{"formula": "tetragonal MnZn3", "sg": "P4/mmm", "case": "under biaxial strain of +1.6% in the (001) plane", "xc": "PBE", "relative change in the (001) interplanar spacing [%]": -1.704}
{"formula": "monoclinic Ge3O6S", "sg": "P2_1/m", "xc": "PBEsol", "theoretical minimum direct energy gap [eV]": 3.222}
{"formula": "LaBiFe2O6", "sg": "R32", "case": "spins alternating (0001) planes", "xc": "PBE", "total magnetic moment per atom [μB/atom]": 0.00}
{"formula": "tetragonal Ba3F2In2O5", "sg": "I4/mmm", "xc": "r2SCAN", "volume [Å³/atom]": 16.7}
{"formula": "α-selenium(I) bromide", "xc": "MACE-MPA-0+D3(BJ) (machine-learned potential)", "remark": "doubtful: it relaxed to a cell whose proportions differ from the given one's by over 8%", "volume [Å³/atom]": 31.4, "experiment": "volume = 31.48 Å³/atom (diffraction)"}
{"formula": "cubic LaAlO3", "sg": "Pm-3m", "case": "+0.8% uniaxial strain along [111]", "xc": "HSE06@PBE", "theoretical minimum direct energy gap [eV]": 5.305, "experiment": "unstrained LaAlO3 (R-3c): band gap = 5.6 eV (single crystal, optical measurement)"}
{"formula": "1T-iron diiodide", "case": "[11-20] axis strained uniaxially by +2%", "xc": "LDA (VWN)", "total magnetic moment per atom [μB/atom]": 0.00}
{"formula": "cubic Cu2Ru", "sg": "Fm-3m", "xc": "PBE", "maximum spin magnetic moment on a single atom [μB]": 1.319}
{"formula": "antifluorite dipotassium telluride", "xc": "PBE", "theoretical minimum direct energy gap [eV]": 2.232}
{"formula": "tetragonal LaO2SV", "sg": "P4/mmm", "xc": "PBE", "remark": "not the ground state", "mass per unit volume [g/cm³]": 5.691, "mean nearest-neighbour (NN) spacing [Å]": 2.222, "unit cell dimension a [Å]": 3.970, "unit cell dimension c [Å]": 4.702, "average V-site bond length (4 nearest neighbors) [Å]": 1.985}
{"formula": "hexagonal NbSiW", "sg": "P-62m", "case": "lattice fixed to that of NbMnSi", "xc": "WC", "density of electronic states g(E) within roughly 0.2 eV on either side of the Fermi level [states/eV per atom]": 0.369}
{"formula": "cubic Ba3Sb", "sg": "Fm-3m", "xc": "MACE-MPA-0 (machine-learned potential)", "lowest Γ-point phonon frequency excluding acoustic modes (imaginary reported as negative) [cm⁻¹]": -50.24}
{"formula": "BaNiO3-type barium titanium trisulfide", "case": "[1-100] axis strained uniaxially by -1%", "xc": "PBE", "unit cell dimension a [Å]": 6.764, "unit cell dimension c [Å]": 5.850, "mass per unit volume [g/cm³]": 4.003, "mean nearest-neighbour (NN) spacing [Å]": 2.622, "shortest S–X distance (X in the first shell) [Å]": 2.431, "longest center-to-vertex distance in the S coordination polyhedron [Å]": 2.436, "experiment": "unstrained BaTiS3 (2H-BaNiO3 type, P63/mmc): a = 6.743, c = 5.832 Å"}
{"formula": "rhombohedral K6NbPSe8", "sg": "R3", "xc": "PBE", "electron effective mass m* [m_e]": 0.52}
{"formula": "Pt8GeSi7", "sg": "Pm", "case": "+4.5% shear strain between [100] and [001]", "xc": "r2SCAN", "density of electronic states g(E) within roughly 0.4 eV on either side of the Fermi level [states/eV per atom]": 0.240}
{"formula": "tetragonal CdF4In2", "sg": "I4/mmm", "xc": "r²SCAN+rVV10", "volume [Å³/atom]": 18.3}
{"formula": "cubic CeOS", "sg": "F-43m", "xc": "PBE", "harmonic average of the effective mass of holes over crystal directions [m_e]": 1.195}
{"formula": "orthorhombic O6Pb2RuTi", "sg": "Pmm2", "case": "under biaxial strain of -1.6% in the (001) plane", "xc": "vdW-DF-cx", "maximum spin magnetic moment on a single atom [μB]": 0.235}
{"formula": "trigonal ordered Ga0.375Al0.625As", "sg": "P3m1", "xc": "PBE", "electron effective mass m* [m_e]": 0.08}
{"formula": "rocksalt germanium(II) telluride", "sg": "Fm-3m", "case": "P = 2 GPa", "xc": "PBE0", "remark": "doubtful: the step to a band edge, which was taken from another method's bands, may not hold here", "theoretical VBM–CBM gap [eV]": 0.77, "experiment": "GeTe (amorphous) at ambient pressure: optical gap = 0.7 eV (amorphous)"}
{"formula": "trigonal AlN3ScY", "sg": "P3m1", "xc": "r2SCAN", "formation enthalpy [eV per atom]": -1.73}
{"formula": "antimonyl bromide", "case": "two-dimensional structure", "xc": "HSE06", "E_vac − E_VBM [eV]": 7.26}
{"formula": "nickel", "case": "ISPIN = 1", "xc": "PBE", "remark": "doubtful", "density of electronic states g(E) within roughly 0.4 eV on either side of the Fermi level [states/eV per atom]": 2.061}
{"formula": "monoclinic Al5Co2Rh3", "sg": "C2/m", "xc": "PBE", "density of electronic states g(E) within roughly 0.2 eV on either side of the Fermi level [states/eV per atom]": 0.365}